First-principles data

formula, space group, case, expt., method, remark, result
FeB-type hafnium monosilicide, -, "+1.5% biaxial strain in the (001) plane, other dimensions held", -, AM05, -, electronic density of states near the Fermi level (within about 0.2 eV) 0.225 states/eV per atom
Pb2ZrTiO6, R3m, -, -, PBEsol, without LO-TO splitting, maximum zone-center phonon frequency (no LO-TO splitting) 796 cm⁻¹
FeHO₂, Pmn2₁, +6.75% shear strain between [100] and [001], -, LDA, -, average distance from each atom to its closest neighbor 1.363 angstrom; shortest Fe–X distance (X in the first shell) 1.874 angstrom; distance from iron to the furthest atom in its first coordination sphere 1.918 angstrom
GaN (gallium nitride), -, "+2% uniaxial strain along [1-100], other dimensions held", "unstrained GaN (P63mc): highest zone-centre phonon 692 cm⁻¹ (300 K, inelastic x-ray scattering)", PBEsol, without LO-TO splitting, maximum zone-center phonon frequency (no LO-TO splitting) 663 cm⁻¹